Be3NF3 (Pm-3m) | PET-MAD-S 1.6 (machine-learned potential) | V/N: 6.8 Å³/atom
Cd2SnMgSe4 (C2/m), at 12 gigapascals | PBE | V/N: 20.7 Å³/atom
fluorite-type Ga2Pt (Fm-3m) | rev-vdW-DF2 | V/N: 18.0 Å³/atom [measured: volume 17.21 Å³/atom (diffraction)]
Sr2IrVO6 (I4/m), +1% biaxial strain in the (110) plane | PET-OMAD-S+D3(BJ) (machine-learned potential) | V/N: 11.5 Å³/atom